Simulation summary

| Crystal | Symmetry | Case | Method | Remark | Result | measured |
|---|---|---|---|---|---|---|
| lautite (AsCuS) | - | - | HSE06 | doubtful: it includes the strain energy of another functional's geometry | formation energy from the elements -0.24 eV per atom | formation enthalpy -64.3 kJ/mol (at 298 K, by electromotive force measurements) |
| SrZrPt2 | P4/mmm | (110) surface, 12.0 Å film | rMS-RPBEl | - | density of states within about 0.2 eV of the Fermi energy 0.639 states/eV per atom | - |